First-principles data

Na2YSbSe4 (P2/m, No. 10) by r2SCAN -> cell volume per atom 25.8 Å³/atom
BaPt2Zn2 (I4/mmm, No. 139), pressurized to 3 GPa by r2SCAN+SOC -> cell volume per atom 20.2 Å³/atom
Pb2Ge2SeSTe2 (Pm) by BLYP (remark: doubtful: the cells may differ in a second way, such as a distortion that only some of them made, so their differences needn't come from the stated change) -> cell volume per atom 35.3 Å³/atom
Ir2CuAl (P4/mmm) by AM05 -> cell volume per atom 13.0 Å³/atom
RbMgTeI (P3m1, No. 156) by r2SCAN -> cell volume per atom 40.4 Å³/atom
Hf2MoPd (P4/mmm, No. 123) by revTPSS -> cell volume per atom 17.7 Å³/atom
Mg2STe (P3m1) by HSE06 -> cell volume per atom 27.8 Å³/atom
Zr4Pt2CN (P-3m1, No. 164) by PBEsol -> cell volume per atom 15.6 Å³/atom
A15 Ta3Au (Pm-3n), +1% uniaxial strain along [001] by SCAN+rVV10 -> cell volume per atom 17.2 Å³/atom; vs lab value: unstrained Ta3Au (Pm-3n): volume = 17.78 Å³/atom (diffraction)
ZnAu2Sn (Fm-3m, No. 225) by WC -> cell volume per atom 18.6 Å³/atom
ordered AlP0.8As0.2 (Imm2, No. 44), pressurized to 8 GPa by PBEsol+D3(BJ) -> cell volume per atom 19.0 Å³/atom
Al5NP3As (Imm2, No. 44) by PBEsol -> cell volume per atom 18.3 Å³/atom
BaMg2Pt (R3m) by r2SCAN -> cell volume per atom 28.4 Å³/atom
nickel diselenide (P-3m1, No. 164) by r2SCAN+rVV10 -> cell volume per atom 18.1 Å³/atom; vs lab value: NiSe2 (Pa-3): volume = 17.65 Å³/atom (diffraction)
MnCoRhSn (Pmmm, No. 47) by HSE06 (remark: doubtful: it relaxed to a cell whose proportions differ from the given one's by over 8%) -> cell volume per atom 15.2 Å³/atom
LaPtZnAl2 (I4mm) by HSE06 -> cell volume per atom 20.0 Å³/atom
MgAu5 (P-62m) by r2SCAN -> cell volume per atom 17.4 Å³/atom
PInO3 (Cmc21, No. 36) by r2SCAN+D3(BJ)-ATM -> cell volume per atom 13.3 Å³/atom
2H-niobium disulfide, (0001)-plane biaxial strain: +1.2% by LDA -> cell volume per atom 17.9 Å³/atom
ordered Pt3Si0.5Ge1.5 (C2/m, No. 12) by HSE06 -> cell volume per atom 15.7 Å³/atom
WTi2TaC4 (R3m, No. 160) by MACE-MPA-0 (machine-learned potential) -> cell volume per atom 10.5 Å³/atom
AlBN2 (Pm, No. 6), pressurized to 5 GPa by rev-vdW-DF2 -> cell volume per atom 9.0 Å³/atom
zinc-blende boron arsenide, -0.8% uniaxial deformation along [110] by PBEsol -> cell volume per atom 13.5 Å³/atom; vs lab value: unstrained BAs (F-43m): volume = 13.63 Å³/atom (diffraction)
CuGa3As2Se2 (P-4m2, No. 115) by r2SCAN -> cell volume per atom 22.3 Å³/atom